Computed values

Task: estimate the revTPSS result for monoclinic Zr2GeSi2 (space group C2/c).
Answer: density of states within about 0.2 eV of the Fermi energy 0.327 states/eV per atom

Q: What does r²SCAN give for monoclinic SnTiSr4O8 (space group C2/m)?
A: The volume per atom is 14.2 Å³ per atom.

Task: estimate the GGA-PBEsol result for tetragonal AlZr2 (space group I4/mcm) (uniaxial [100] strain of +4.5%, laterally clamped).
Answer: density of states within about 0.2 eV of the Fermi energy 1.182 states/eV per atom, strain energy per atom 17.79 meV/atom and axial stress under uniaxial loading (tensile positive) 6.111 GPa

Q: What does PET-MAD-S 1.6 (machine-learned potential) give for tetragonal Sr2F2ClBr (space group P4mm)?
A: The volume per atom is 21.1 Å³ per atom.

Q: What does HSE06 give for trigonal RuInAgH6 (space group P312) (with the lattice vectors of KInRuH6) (remark: doubtful: this method may have relaxed the cell to another structure than the given one)?
A: The calculated E_gap is 1.82 eV.

Q: What does r²SCAN+D3(BJ) give for BiPS2I2 (space group Pm)?
A: The avg. 1NN shell distance (S site) is 2.411 angstrom.

Task: estimate the GGA-PBEsol result for orthorhombic Sn4Ga2Au2SrBa (space group Amm2).
Answer: heat of formation -0.57 eV/atom

Task: estimate the BEEF-vdW result for rhombohedral Pb2NaKBr6 (space group R3) (+2.4% strain applied along the [1-100] axis).
Answer: calculated E_gap 2.95 eV

Task: estimate the r²SCAN result for rhombohedral CuSiPS (space group R3m).
Answer: mass density 3.636 g cm⁻³, average nearest-neighbour interatomic distance 2.159 angstrom, lattice parameter along the a axis 3.671 angstrom, lattice constant c 18.16 angstrom and mean bond length between the P site and its 4 nearest neighbours 2.292 angstrom

Q: What does LDA give for hexagonal-diamond Ge (space group P63/mmc) (+1% strain applied along the [1-100] axis) (remark: without LO-TO splitting)?
A: The maximum zone-center phonon frequency (no LO-TO splitting) is 293 cm⁻¹.
When unstrained Ge (4-layer polytype, P63/mmc) is measured, the highest zone-centre phonon is 299 cm⁻¹ (powder, Raman).

Q: What does AM05 give for orthorhombic MgSiPAs (space group I212121) (remark: without LO-TO splitting)?
A: The maximum zone-center phonon frequency (no LO-TO splitting) is 468 cm⁻¹.

Q: What does PET-OMAD-S+D3(BJ) (machine-learned potential) give for tetragonal Al2InYN4 (space group I-4)?
A: The lowest optical-branch frequency at the BZ center (negative for an imaginary mode) is 144.5 cm⁻¹.

Q: What does MS-B86bl give for tetragonal Zn2MgO3 (space group I4/mmm) (biaxial ε∥ = +0.8%, (001) plane)?
A: The strain energy per atom is 0.544 meV/atom and the half-trace of the in-plane stress tensor (compression negative) is 1.860 GPa.

Task: estimate the TPSSh result for orthorhombic TeSeO6 (space group Pnn2).
Answer: calculated E_gap 2.42 eV

Q: What does SevenNet-0 (machine-learned potential) give for tetragonal Ga2Ni2Ba (space group I4/mmm)?
A: The elastic constant C44 is 34.80 GPa, the Poisson's ratio from the Hill-averaged bulk and shear moduli is 0.359, the vL (polycrystal) is 3.489 km s⁻¹, the transverse sound velocity vt of the polycrystalline aggregate is 1.634 km s⁻¹ and the elastic Debye temperature θD is 204.2 K.

Task: estimate the SevenNet-l3i5 (machine-learned potential) result for monoclinic PdV (space group P2/m).
Answer: heat of formation -0.18 eV/atom

Task: estimate the HSE06 result for orthorhombic HfBa2OS3 (space group Immm).
Answer: heat of formation -2.47 eV/atom

Q: What does HSE06 give for tetragonal Pd2Ta5 (space group I4/mmm) (biaxial ε∥ = +0.8%, (001) plane)?
A: The calculated E_gap is 0.00 eV.

Q: What does optB88-vdW give for tetragonal RhCaSi3 (space group I4mm) (with the lattice vectors of CaRhGe3)?
A: The density of states within about 0.2 eV of the Fermi energy is 0.394 states/eV per atom.

Q: What does r²SCAN give for trigonal PbKCsF6 (space group P3m1) (biaxial ε∥ = -1%, (0001) plane)?
A: The strain energy per atom is 0.534 meV/atom and the half-trace of the in-plane stress tensor (compression negative) is -0.483 GPa.

Task: estimate the r²SCAN result for orthorhombic HgBeS2 (space group Pmc21).
Answer: hole effective mass mh* harmonically averaged over directions 0.515 mₑ

Task: estimate the r²SCAN+SOC result for Mo5W3 (space group P4/mmm).
Answer: volume per atom 15.7 Å³ per atom

Q: What does r²SCAN+D3(BJ) give for triclinic SbAs2P9 (space group P1)?
A: The heat of formation is 0.10 eV/atom.

Q: What does LDA give for CaLa2SbN (space group P4/mmm) (remark: doubtful: it includes the strain energy of another functional's geometry)?
A: The heat of formation is -1.20 eV/atom.